Simulation summary

[revTPSS] Y-123 [No. 47]: bulk modulus B0 = 127 GPa [measured: bulk modulus = 106 GPa (powder, 0 K, ultrasonic pulse-echo)]
[PBE+D3] A15 V₃Ge: bulk modulus B0 = 202 GPa [measured: bulk modulus = 173 GPa (4.2 K)]
[PBE+D3] B2 GdRh: Gd spin magnetic moment ms = 6.96 Bohr magnetons, Rh spin magnetic moment ms = 0.08 Bohr magnetons
[HSE06] anosovite-type tantalum(V) nitride, structure relaxed at the r²SCAN level: calculated band gap = 2.2 eV
[DD-RSH-CAM with spin-orbit coupling] orthorhombic perovskite SZO [No. 62], structure relaxed at the r²SCAN level: calculated band gap = 6.6 eV
[SCAN] chromium(III) oxide [No. 167]: bulk modulus B0 = 239 GPa [measured: bulk modulus = 232.5 GPa]
[r²SCAN0] zincblende beryllium sulphide: calculated smallest valence-to-conduction band separation at the same k-point = 7.90 eV
[revPBE] SmAlO3 [Pnma]: static dielectric constant κ = 21 [measured: static permittivity = 19]
[LDA] zincblende aluminium phosphide [No. 216]: cell parameter a = 5.434 Å [measured: a = 5.46 Å (300 K)]
[SCAN] MnPd [No. 221]: average volume per atom = 14 Å3/atom [measured: volume = 15.63 Å³/atom (diffraction)]
[BLYP] antigorite m = 17 (Mg₄₈Si₃₄O₈₅(OH)₆₂): cell parameter a = 7.501 Å, b-axis length = 9.388 Å, lattice constant c = 44.162 Å, unit cell parameter beta = 91.24 deg
[optB88-vdW] tellurium tetrachloride [No. 15]: cell parameter a = 16.794 Å, b-axis length = 10.467 Å, lattice constant c = 14.988 Å, unit cell parameter beta = 116.76 deg
[LAK] PbTaSe₂ [No. 187]: P-wave velocity = 3.22 km s⁻¹, speed of sound (shear) = 1.69 km s⁻¹, TD = 178 K [measured: Debye temperature = 161 K (from the low-temperature heat capacity, on a single crystal)]
[vdW-DF2] LaCoGe3 [I4mm]: magnetization M = 0.0 Bohr magnetons per atom
[vdW-DF-cx] AlB2-type zirconium diboride: average volume per atom = 10 Å3/atom [measured: volume = 10.18 Å³/atom (diffraction)]
[RPBE] Fe₂MnGa [No. 225]: formation energy per atom = 0.0 eV/atom
[HSE06+D3] body-centered cubic molybdenum: bulk modulus B0 = 313 GPa [measured: bulk modulus = 262 GPa (bcc, 298 K, from elastic constants)]
[HSEsol] orthorhombic barium bromide [No. 62]: cell parameter a = 8.185 Å, b-axis length = 4.924 Å, lattice constant c = 9.832 Å [measured: a = 8.276, b = 4.956, c = 9.919 Å (diffraction, on the paper's own axes)]
[G₀W₀@PBE] zirconium triselenide [No. 11], structure relaxed with r2SCAN+rVV10: calculated band gap = 1.1 eV [measured: optical gap = 1.1 eV (for indirect transitions, at room temperature, from a Tauc plot of absorption, on a single crystal)]
[B3LYP] Tl₄Ta₂S₁₁ [No. 2]: calculated smallest valence-to-conduction band separation at the same k-point = 2.90 eV
[B3LYP] FePS3 [C2/m] (remark: it relaxed far from the starting structure): formation energy per atom = -0.5 eV/atom
[r²SCAN+D4] LiF [Fm-3m]: effective isotropic shear modulus μ = 59.1 GPa, isotropic modulus of elasticity E = 142 GPa, Poisson's ratio (polycrystalline average) = 0.200, elastic tensor component C11 = 143 GPa, elastic tensor component C12 = 46.8 GPa, elastic tensor component C13 = 46.8 GPa [measured: shear modulus = 48.46 GPa (rock salt, 297 K, adiabatic, Hill average from single-crystal constants, resonance), Young's modulus = 118.64 GPa (NaCl structure, polycrystal, 298 K, Voigt-Reuss-Hill average of single-crystal constants, from single-crystal elastic constants), Poisson's ratio = 0.225, C11 = 111.2 GPa (single crystal, 300 K, adiabatic), C12 = 42 GPa (300 K)]
[optB86b-vdW] tungsten oxide tetrafluoride [No. 2]: average volume per atom = 14 Å3/atom [measured: WOF4 (C2/m): volume = 14.86 Å³/atom (diffraction)]
[r²SCANh] C14 TiCr₂: cell parameter a = 4.871 Å, lattice constant c = 7.778 Å [measured: a = 4.921, c = 7.984 Å (MgZn2 type, high-temperature modification)]